Computed values

r²SCAN gives a neutral O vacancy in trirutile Ta<sub>2</sub>CoO<sub>6</sub> a change in net magnetic moment per vacancy of 0.03 μB. r²SCAN gives CaAlO<sub>4</sub>B (Ccc2) a modulus of rigidity (G) of 30 GPa and a modulus of elasticity of 81 GPa. r²SCAN gives interstitial P in Hf3N (R-3c) a binding energy (BE) of one additional P atom of 0.82 eV, a relaxation volume of one P interstitial of 14.7 Å3 and a change in total cell magnetisation on addition of one phosphorus atom of 0.00 μB. HSE gives SnTiO<sub>3</sub> (R-3) a V/N of 17.4 Å³ per atom. r²SCAN predicts that body-centered cubic W (no spin) has a theoretical density of 19.19 g/cm^3, a cohesive energy (E<sub>coh</sub>) of 7.97 eV/atom and a total density of states (TDOS) at E<sub>F</sub> of 0.375 per eV per atom. Measurements on W (Im-3m) find a density of 19.3 g/cm³ (bulk) and a cohesive energy of 849.4 kJ/mol (enthalpy of atomisation). r2SCAN+U predicts that FeNaO<sub>2</sub> (P4<sub>1</sub>2<sub>1</sub>2) has a K<sub>0</sub> of 72 GPa. DFT (r2SCAN) gives orthorhombic VCrO<sub>4</sub> (start: r²SCAN) a band gap of the r2SCAN starting point for G0W0 of 1.97 eV. r²SCAN gives La2MnTiO6 (P21/c) a magnetic moment per atom of 0.00 μB/atom. r2SCAN, from the Fermi surface predicts that Cu3Si (P63/mmc) has an average unscreened plasma frequency of 7.09 eV. r²SCAN gives AlRh<sub>17</sub>V<sub>36</sub>C<sub>18</sub> (P-6m2) a theoretical density of 7.75 g/cm^3, a decomposition energy ΔE<sub>d</sub> (compound minus competing phases) of 31 meV/atom, a cohesive energy (E<sub>coh</sub>) of 6.13 eV/atom and a total density of states (TDOS) at E<sub>F</sub> of 0.74 per eV per atom. r²SCAN predicts that the (0001) surface plane of Ga<sub>2</sub>Ni<sub>4</sub>Ti<sub>3</sub> (R-3m) (no spin) has a work function of 2.89 eV. a hybrid's calculation of manganese's light (HSE06 ΔSCF on r2SCAN+U's structure, scaled to measurement) predicts that BeCdS<sub>2</sub> (Pna2<sub>1</sub>) has a Mn²⁺ photoluminescence (PL) energy of 2.142 eV. the study of a defect (r2SCAN, against HSE06's band edges) predicts that interstitial Cl in GeO (P212121) has an energy of formation of the defect with the Fermi energy at the gap centre, in the growth limit that favours it of 2.16 eV and a midgap interstitial formation energy E<sub>form</sub> relative to the elemental phase of 0.79 eV. r2SCANh predicts that Ca7Ag16SnSe16 (P-3m1) has a V/N of 23.2 Å³ per atom. r2SCAN+rVV10 gives a neutral Au vacancy in AuNa<sub>2</sub>As (Cmcm) a change in net magnetic moment per vacancy of 0.71 μB. r2SCAN+rVV10 predicts that Mg3In2Se6 (R-3m) has a V/N of 24.5 Å³ per atom. DD-r2SCANH with spin-orbit coupling predicts that Sr4ZrN4 (P-1) has a bandgap difference (lowest direct − fundamental, DD-r2SCANH) of 0.14 eV. r2SCAN+rVV10 predicts that ZrCuKTe<sub>3</sub> (Cmcm) has a theoretical density of 5.51 g/cm^3, a decomposition energy ΔE<sub>d</sub> (compound minus competing phases) of -31 meV/atom and a cohesive energy (E<sub>coh</sub>) of 4.02 eV/atom. r2SCAN, for its lowest face gives Zr<sub>5</sub>HfN<sub>5</sub> (C2/m) an E<sub>surf</sub> of 1.65 J/m^2 and a workfunction ϕ of 2.56 eV. r2SCAN+rVV10 gives the (100) surface of PSe (P21/c) a surface energy of 0.13 J/m^2. r2SCAN+rVV10 gives the (105) surface plane of In<sub>4</sub>SbTe<sub>3</sub> (I4/mmm) a surface energy of 0.53 J/m^2. r²SCAN gives the (60-1) surface plane of Co<sub>13</sub>Fe<sub>2</sub> (C2/m) a work function of 4.88 eV. r2SCAN+rVV10 predicts that Nd3AgSiS7 (P63) has a V/N of 21.8 Å³ per atom. r2SCAN+rVV10 predicts that SbAsSe3 (P21/c) has a theoretical density of 5.23 g/cm^3, a decomposition energy ΔE<sub>d</sub> (compound minus competing phases) of 19 meV/atom and a cohesive energy (E<sub>coh</sub>) of 2.99 eV/atom.